First-principles data

GGA-PBE gives Cs2ZrTe3 (space group C2/m, monoclinic) a formation energy per atom of -1.0 eV per atom.
r2SCAN+rVV10 predicts that RhO(OH) (space group Fdd2, orthorhombic) has a volume of 8 Å^3/atom.
r²SCAN gives Y3Ta2N6 (space group I4/mmm, tetragonal) a ρ_calc of 7.84 g cm⁻³, a cohesive energy (E_coh) of 6.78 eV per atom and a density of states at the Fermi energy of 0.11 per eV per atom.
HSE gives YOF (space group Pca21) a volume of 14 Å^3/atom. In experiments on YOF (R-3m), the volume is 13.10 Å³/atom (diffraction).
r2SCAN+rVV10 gives tetragonal SnF2 a formation energy per atom of -2.4 eV per atom. When SnF2 (C2/c) is measured, the formation enthalpy is -648.5 kJ/mol (298.15 K).
r2SCAN+rVV10 gives TiCCl4F4 (space group P-1) a volume of 20 Å^3/atom.
r²SCAN gives A-site-ordered perovskite LaCu3Fe4O12 a largest site-resolved magnetic moment of 3.37 Bohr magnetons, a volume magnetization μ0M of 0.82 T, an absolute DOS spin polarization at EF of 93 % and an energetic preference for ferromagnetism over the lowest-lying alternative ordering of 19 meV per magnetic atom. In the lab, it shows an ordered moment of 4 μB (for Fe, 50 K, neutron powder diffraction).
r2SCAN+rVV10 gives Ge3O4F4 (space group Cm, monoclinic) a net magnetization of 0.0 Bohr magnetons per atom.
r²SCAN gives Zr6FeBi2 (space group P-62m) a ρ_calc of 8.44 g cm⁻³, a decomposition energy ΔEd (compound minus competing phases) of -18 meV per atom, a cohesive energy (E_coh) of 5.16 eV per atom and a density of states at the Fermi energy of 0.62 per eV per atom.
GGA-PBE predicts that Sc6FeSb2 (space group P-62m, hexagonal) has a net magnetization of 0.0 Bohr magnetons per atom.
HSE predicts that BaCdSn2Se6 (space group P1, triclinic) has a calculated smallest direct gap of 2.03 eV.
r²SCAN predicts that CdMnS2 (space group P3m1) has a net magnetization of 0.0 Bohr magnetons per atom.
r2SCAN+D4 predicts that Lu(OH)3 (space group P6_322, hexagonal) has a formation energy per atom of -2.0 eV per atom.
HSEsol gives Cs2BeAs2 (space group C2/c, monoclinic) a net magnetization of 0.0 Bohr magnetons per atom.
r²SCAN gives CaB4O7 (space group Pnma) a volume of 8 Å^3/atom.
GGA-PBE predicts that BaSrEr2Se3S2 (space group Cmc2_1, orthorhombic) has a volume of 29 Å^3/atom.
r²SCAN predicts that CeNBr3 (space group F222, orthorhombic) has a formation energy per atom of -1.7 eV per atom.
r²SCAN predicts that GdHfTeI5 (space group P2/m) has a largest site-resolved magnetic moment of 7.01 Bohr magnetons and a volume magnetization μ0M of 0.00 T.
r²SCAN predicts that Li4Ag2F11 (space group P1, triclinic) has a volume of 12 Å^3/atom.
r²SCAN predicts that EuTaWB6 (space group Imm2) has a calculated energy band gap of 0.0 eV.
DD-r2SCANH with spin-orbit coupling gives cubic BaCl2 (space group Fm-3m, cubic) a lowest direct band-to-band transition energy minus band gap in DD-r2SCANH of 0.10 eV.
r²SCAN gives NaAgHgO2 (space group I4mm) a volume of 16 Å^3/atom.
r2SCAN+U predicts that Fe4O5 (space group P1, triclinic) has a largest site-resolved magnetic moment of 3.76 Bohr magnetons, a volume magnetization μ0M of 0.00 T, an absolute DOS spin polarization at EF of 67 % and an energetic preference for ferromagnetism over the lowest-lying alternative ordering of -93 meV per magnetic atom.
r2SCANh predicts that TaNSe (space group P2_13, cubic) has a calculated smallest direct gap of 2.71 eV, a ρ_calc of 10.01 g cm⁻³ and a decomposition energy ΔEd (compound minus competing phases) of 122 meV per atom.
r2SCAN+D4 predicts that C5H2NBrCl4 (space group P1, triclinic) has a volume of 18 Å^3/atom.
GGA-PBE gives BaMgSi (001) (space group P4/nmm, tetragonal) a surface energy per unit area of 0.2 J/m^2.
the learned potential PET-MAD, at its own relaxed structure and not DFT's gives Cs6PdSbBr (space group P-6, hexagonal) a volume after relaxation with a machine-learning potential only of 48.80 Å^3/atom, a ML-potential formation energy at its own relaxed geometry of -0.650 eV per atom and a distance to the convex hull for the structure optimised solely with a machine-learnt potential of 51 meV per atom.
rev-vdW-DF2 gives Tl2Pt3O4 (space group I4/mmm) a ρ_calc of 10.15 g cm⁻³ and a decomposition energy ΔEd (compound minus competing phases) of 414 meV per atom.
r2SCAN+D4 predicts that C3H4O2Se (space group P2_1, monoclinic) has a volume of 11 Å^3/atom.
GGA-PBE gives Dy5Ir6Sb6 (space group Im-3m) a formation energy per atom of -0.7 eV per atom.
r²SCAN predicts that Pb2CuFeO4 (space group C2/c) has a largest site-resolved magnetic moment of 3.82 Bohr magnetons, a volume magnetization μ0M of 0.00 T and an energetic preference for ferromagnetism over the lowest-lying alternative ordering of -170 meV per magnetic atom.
r2SCAN+rVV10 gives KAg3S2 (space group C2/m) a calculated energy band gap of 0.5 eV.